Calculated properties

ordered Ca0.5Sr0.5S0.5Te0.5 (R3m, No. 160); rSCAN; volume 29.9 Å3/atom
ε-InSe, [0001] axis strained uniaxially by +1.6%; rVV10; volume 31.0 Å3/atom
AuCu (C2/m); GGA-PBEsol; volume 14.2 Å3/atom [measured: AuCu (P4/mmm): volume 14.39 Å³/atom (diffraction)]
Zn3HgOTe3 (R3m, No. 160); r²SCAN+D3(BJ)-ATM; volume 25.4 Å3/atom